## InAl2P2Bi (P3m1)
PBEsol results
remark: without LO-TO splitting
top optical phonon: 453 cm-1

## KNa2Au3SbP (R3m)
PBEsol results
remark: without LO-TO splitting
top optical phonon: 329 cm-1

## Sn3Se2Te4 (P-3m1), keeping the Zr3Se2Te4 lattice
r²SCAN+D3(BJ) results
remark: without LO-TO splitting
top optical phonon: 240 cm-1

## Zn4FeMn (P4/mmm)
HSE06 results
remark: doubtful; without LO-TO splitting
top optical phonon: 219 cm-1

## ScLuB2O6 (R-3), -1% uniaxial strain parallel to [0001]
PBEsol results
remark: without LO-TO splitting
top optical phonon: 1228 cm-1

## Ru2Al3 (P-3m1)
PET-OMat-S (machine-learned potential) results
remark: without LO-TO splitting
top optical phonon: 358 cm-1

## NbRh2 (Fd-3m)
r2SCAN results
remark: without LO-TO splitting
top optical phonon: 345 cm-1

## SbSeO (I4/mmm), keeping the BiSeO lattice
PBEsol results
remark: without LO-TO splitting
top optical phonon: 352 cm-1

## Sc3Sb2Se (Immm)
HSE06 results
remark: without LO-TO splitting
top optical phonon: 248 cm-1

## Mn2CuAs2O8 (P-1), keeping the CuZn2As2O8 lattice
PBEsol results
remark: without LO-TO splitting
top optical phonon: 816 cm-1

## BaB2HfO6 (R-3)
r2SCAN results
remark: without LO-TO splitting
top optical phonon: 1263 cm-1

## BiSbAlS4I (Cm)
r²SCAN+D3(BJ) results
remark: without LO-TO splitting
top optical phonon: 387 cm-1

## B1 yttrium nitride, +1.5% biaxial strain in (001), no Poisson relaxation
r2SCAN results
remark: without LO-TO splitting
top optical phonon: 217 cm-1

## InNi2Ba2 (R-3m)
HSE06 results
remark: without LO-TO splitting
top optical phonon: 197 cm-1

## MgCaSe2 (R3m)
PBEsol results
remark: without LO-TO splitting
top optical phonon: 306 cm-1

## TaSi (Cmcm)
PBEsol results
remark: without LO-TO splitting
top optical phonon: 464 cm-1

## PTe (I4/mmm)
LDA results
remark: without LO-TO splitting
top optical phonon: 368 cm-1

## InRh2Zn (Fm-3m), keeping the FeRh2In lattice
PBEsol results
remark: without LO-TO splitting
top optical phonon: 213 cm-1

## HgCd4Te5 (R3m)
r2SCAN results
remark: without LO-TO splitting
top optical phonon: 157 cm-1

## Ca4OS3 (Pmn21), [100]–[010] shear strain: +2.4%
PBEsol results
remark: without LO-TO splitting
top optical phonon: 374 cm-1

## Rb2H2Te (C2/c)
r2SCAN results
remark: without LO-TO splitting
top optical phonon: 4285 cm-1

## Al4N3P (Cm)
PET-MAD-S 1.6+D3(BJ) (machine-learned potential) results
remark: without LO-TO splitting
top optical phonon: 710 cm-1

## Ge3Si7 (Imm2), +1% uniaxial strain parallel to [010]
SevenNet-l3i5 (machine-learned potential) results
remark: without LO-TO splitting
top optical phonon: 441 cm-1
measured: Ge3Si7 (alloy, Fd-3m): highest zone-centre phonon = 499 cm⁻¹ (film, Raman)

## GaAlAs2 (P2/m)
r2SCAN results
remark: without LO-TO splitting
top optical phonon: 404 cm-1